Calculated properties

δ-Al$_{3}$Ni$_{2}$ / PBEsol / ρλ along the c-axis 18.82 10⁻¹⁶ Ω m²
rhombohedral Sb (#166), +2% biaxial strain parallel to (10$\bar{1}$0) / PBEsol / mean atomic volume 30.5 Å^3/atom [experimental value: unstrained Sb (R-3m): volume 29.96 Å³/atom (4 K, diffraction)]
ScInGaN$_{3}$ (#156) / PBEsol / elastic tensor component C$_{33}$ 398.3 GPa / elastic tensor component C$_{44}$ 94.88 GPa / Poisson's ratio ν$_{H}$ in the Hill approximation 0.278 / longitudinal wave velocity of the polycrystalline aggregate 7.119 km s⁻¹ / transverse wave speed c$_{T}$ in a polycrystalline solid 3.947 km s⁻¹ / θ$_{D}$ from elastic constants 588.3 K
HgZnSSe (R3m) / r2SCAN+rVV10 (remark: doubtful: the gap is so narrow that the bands may be inverted) / directional harmonic mean hole mass ⟨1/m$_{h}$*⟩⁻¹ 0.102 m0
MoAlN$_{2}$ (#156) / PBEsol (remark: without LO-TO splitting) / maximum zone-center phonon frequency (no LO-TO splitting) 732 cm^-1
OsSe$_{2}$ (#205) / PET-OMAD-S (machine-learned potential) / K$_{0}$ 160 GPa
cubic Rb$_{2}$GeF$_{6}$ / GW (G0W0 from PBE) / computed minimum direct energy gap 10.67 eV
C (#166), external pressure of 3 GPa / optB88-vdW / mean atomic volume 8.6 Å^3/atom [experimental value: C (Fd-3m) at ambient pressure: volume 5.67 Å³/atom (283 K, diffraction)]